Calculated properties

monoclinic Lu₇Y₈CoO₁₆(O₂)₈ (Cm, #8) by r2SCAN -> D_calc 7.04 g/cc, E_compound − E_competing phases 66 meV atom⁻¹, cohesive energy 6.35 eV per atom
orthorhombic ordered Hg₀.₂₅Zn₀.₇₅Se (Pmn2₁, #31) by G0W0 with spin-orbit coupling -> calculated band-gap energy 1.8 eV
triclinic CaHg₇Zn₈S₁₆ (P1, #1) by r2SCANh -> atomic volume 23 Å³/atom
orthorhombic UMoO₅ (Pcca, #54) by r2SCAN+U -> site magnetic moment (max.) 0.90 μB, magnetization 0.00 T, min(E_non-FM) − EFM -6 meV per magnetic atom
trigonal ordered KTe₀.₅S₁.₅ (P3̄, #147) by r2SCAN+rVV10 -> atomic volume 30 Å³/atom [lab value: KTe0.5S1.5 (P21/c): volume 31.75 Å³/atom (293 K, diffraction)]
tetragonal Zr₂N (P4₂/mnm, #136) by PBEsol -> G-modulus 83 GPa, elastic modulus 218 GPa
monoclinic BaSn₂O₂(OH)₂ (P2₁/m, #11) by r2SCAN+rVV10 -> net magnetic moment μ 0.0 Bohr magnetons per atom
orthorhombic SrCaMgP₂ (Cmc2₁, #36) by HSE06 -> calculated direct band gap 2.04 eV, calculated band gap including spin-orbit coupling 1.76 eV